Computed values

formula & space group & system & theory & remark & result & experiment \\
\hline
GaNbO4 (gallium orthoniobate) & C2/m & +1.5% axial strain in the [100] direction & hybrid DFT (HSE06) & - & computed min. direct gap 5.546 eV; strain-induced change in total energy 1.420 meV per atom; uniaxial stress σ (positive in tension) 2.462 GPa & - \\
ordered Mg0.5Cd0.125Hg0.125Zn0.25Se & Pm & - & DFT (LDA) & - & computed min. direct gap 0.812 eV & - \\
ZrSe2 (zirconium(IV) selenide) & P4/nmm & - & hybrid DFT (HSE06) & doubtful & computed min. direct gap 1.322 eV & ZrSe2 (P-3m1): smallest direct gap 1.61 eV \\
Ca4PdO6 & R-3c & - & mBJ & - & computed min. direct gap 2.987 eV & - \\
CsPbBr3 (caesium lead bromide) & R-3c & - & SCAN & - & computed min. direct gap 2.263 eV & - \\
PbMgSe2 & Pmc21 & using the PbCdSe2 cell parameters & SCAN0 & - & computed min. direct gap 3.487 eV; median optical transition energy 6.042 eV & - \\
C2H6S2 & P212121 & - & r2SCAN+rVV10 & - & computed min. direct gap 4.485 eV & - \\
Gd2S3-type Y2O3 & Pnma & +0.8% biaxial strain in the (001) plane & DFT (r2SCAN) & - & computed min. direct gap 3.296 eV & unstrained Y2O3 (Ia-3): optical gap 5.61 eV (polycrystal, Tauc analysis of the UV absorption edge) \\